Computed values

DFT-HSE06 gives CdZnSe2 [No. 160] (biaxially strained by +1% in the (0001) plane) a computed minimum direct energy gap of 1.694 eV, a strain-induced change in total energy of 1.334 meV atom⁻¹ and a half-trace of the in-plane stress tensor (compression negative) of 0.975 GPa. Experiment gives unstrained CdZnSe2 (alloy, F-43m) a band gap of 2.1 eV (experimental value quoted from Adachi's 2009 compilation).

r2SCAN+D3(BJ) gives NaBeSb [No. 129] a computed minimum direct energy gap of 0.694 eV.

HSE06+D3(BJ) gives stibnite Sb2S3 [Pnma] a computed minimum direct energy gap of 1.984 eV. In the lab, Sb2S3 (Pnma) shows a smallest direct gap of 1.72 eV (single crystal, direct, optical absorption).

RS-DDH predicts that Ga2Al3P4As [No. 44] (at a pressure of 2 GPa) has a computed minimum direct energy gap of 2.235 eV.

AM05 predicts that Mg3Zn4O7 [No. 160] (+3% (0001) biaxial strain, out-of-plane dimension fixed) has a computed minimum direct energy gap of 1.345 eV.

LC-ωPBE predicts that zincblende AlP (+2.4% strain applied along the [111] axis) has a computed minimum direct energy gap of 8.740 eV. As measured, unstrained AlP (F-43m) has a smallest direct gap of 3.55 eV (300 K).

DFT-HSE06 predicts that CaTiO3 [No. 74] has a computed minimum direct energy gap of 3.839 eV. Experiment gives CaTiO3 (orthorhombic perovskite, Pnma) a smallest direct gap of 3.5 eV (Gamma-Gamma, approximate).

DFT-PBEsol gives KLaIn2I6 [No. 146] a computed minimum direct energy gap of 2.096 eV.

WC predicts that Cs2RbRhCl6 [No. 225] (under +3% shear between [110] and [001]) has a computed minimum direct energy gap of 1.712 eV.

DFT-HSE06 predicts that InO [No. 139] has a computed minimum direct energy gap of 1.628 eV.

B3PW91 predicts that Ga2AlPAs2 [I-4m2] has a computed minimum direct energy gap of 2.460 eV.

DFT-HSE06 gives GaVO4 [No. 12] (at the lattice parameters of AlVO4) a computed minimum direct energy gap of 3.905 eV.

HISS gives NiO2F2 [No. 2] (+1.2% strain applied along the [010] axis) a computed minimum direct energy gap of 2.700 eV.

DFT-PBEsol predicts that KGeP [P63mc] has a computed minimum direct energy gap of 0.928 eV.

r2SCAN0 predicts that SrThBr6 [R-3] has a computed minimum direct energy gap of 6.678 eV.

AM05 predicts that Sc2InN3 [Immm] has a computed minimum direct energy gap of 1.617 eV.

N12-SX gives RuAl2 [Fddd] (-1% biaxial strain in the (001) plane) a computed minimum direct energy gap of 1.864 eV, a strain-induced change in total energy of 3.934 meV atom⁻¹ and a half-trace of the in-plane stress tensor (compression negative) of -4.475 GPa.

DFT-PBEsol gives InAl3P3As [No. 25] (at the lattice parameters of GaAl3P3As) a computed minimum direct energy gap of 1.346 eV.

DFT-HSE06 gives K2SnSe3 [No. 2] a computed minimum direct energy gap of 2.658 eV.

DFT-HSE06 gives Mg2BN2Br [No. 15] (at a pressure of 4 GPa) a computed minimum direct energy gap of 5.274 eV.

DFT-HSE06 predicts that Ga4NP2As [No. 25] (at the lattice parameters of Ga4NP2Sb) has a computed minimum direct energy gap of 0.742 eV.

DFT-HSE06 predicts that kesterite-type Cu2ZnSnS4 has a computed minimum direct energy gap of 1.431 eV.

CAM-B3LYP gives CdHgZn2S4 [No. 111] a computed minimum direct energy gap of 4.591 eV.

DFT-PBEsol gives K2SrSnTe4 [I-42m] (-0.75% uniaxial strain along [100]) a computed minimum direct energy gap of 0.806 eV.

DD-RSH-CAM predicts that YVS4 [P-1] (at 3 GPa) has a computed minimum direct energy gap of 2.554 eV.

DFT-HSE06 gives Cs2TaOI4Br [No. 107] a computed minimum direct energy gap of 2.141 eV.

DFT-PBEsol gives Ba2Ge [No. 225] (remark: doubtful: the gap is so narrow that the bands may be crossed or inverted) a computed minimum direct energy gap of 0.849 eV.

DFT-HSE06 gives Sc2SeTe2 [R-3m] a computed minimum direct energy gap of 1.752 eV.

DFT-HSE06 predicts that NaCaLaCl6 [No. 143] has a computed minimum direct energy gap of 6.127 eV.

r2SCANh gives InTe [No. 160] a computed minimum direct energy gap of 1.107 eV. Experimentally, InTe (tetragonal TlSe-type, I4/mcm) has a band gap of 0.4 eV (77 K, scanning tunnelling spectroscopy).

HSEsol predicts that Sc3AlN4 [I4/mmm] (+1% biaxial strain in the (001) plane) has a computed minimum direct energy gap of 1.311 eV.

DFT-HSE06 predicts that CsBaAs [P4/nmm] has a computed minimum direct energy gap of 1.425 eV.